Simulation summary

Eu2IrPt in Amm2 | r2SCAN | density: 12.11 g/cm³ | energy above competing phases: 158 meV/atom | cohesive energy: 4.95 eV/atom | states at Fermi level: 1.42 per eV per atom
ferric oxyhydroxide in No. 29 | r2SCAN | calculated least direct gap: 1.54 eV
Li8Hg3S6 in No. 5 | r2SCAN+rVV10 | volume: 18.3 Å³/atom
LuCoRuSn in No. 216 | r2SCAN | density: 11.34 g/cm³ | cohesive energy: 4.99 eV/atom | states at Fermi level: 0.20 per eV per atom
Fe(OH)Cl in No. 12 | r2SCAN+rVV10 | net magnetic moment: 0.00 μB/atom
Cs2RbInBr6 in No. 225 | DD-RSH-CAM with spin-orbit coupling | calculated excess of the least direct gap over the band gap by DD-RSH-CAM: 0.00 eV
ordered ZnTe0.5S0.5 in No. 122 | HSEsol | net magnetic moment: 0.00 μB/atom
GaSeBr in No. 62, gap: HSE06, wavelength: 589, thickness: 500 | an independent-particle absorption spectrum (r2SCAN+rVV10, shifted to HSE06's gap) | calculated height of the onset of absorption above the band gap: 0.08 eV | refractive index at 589 nm: 2.37 | birefringence at 589 nm: 0.064
CrCmO3 in No. 167 | r2SCAN+U | density: 10.13 g/cm³ | energy above competing phases: 19 meV/atom
KYTiS4 in No. 51 | r2SCAN+rVV10 | net magnetic moment: 0.00 μB/atom
Mg2NiO2(BO3) in Pbam, j: 0.45, double counting: following, kelvin: 600 | PBEsol+DMFT at 600 K with J = 0.45 eV | magnetic ions' share of the states at the poorer edge of the gap by DMFT, taken as 0 if there is no gap or a wide band sets it: 54 %
lithium iron silicate in No. 111 | r2SCAN+U | net magnetic moment: 0.00 μB/atom
NbRhSn in No. 194 | PBE | volume: 17.5 Å³/atom; vs lab value: NbRhSn (F-43m): volume 19.21 Å³/atom (diffraction)
K2BaHgSb2 in Pmc21 | HSE06 | calculated band gap: 0.31 eV
ordered W0.75Mo0.25O2 in No. 156 | r2SCAN | volume: 11.2 Å³/atom
NbNi2Si2 in No. 139 | r2SCAN+rVV10 | density: 6.98 g/cm³ | energy above competing phases: 45 meV/atom | cohesive energy: 5.86 eV/atom | states at Fermi level: 0.50 per eV per atom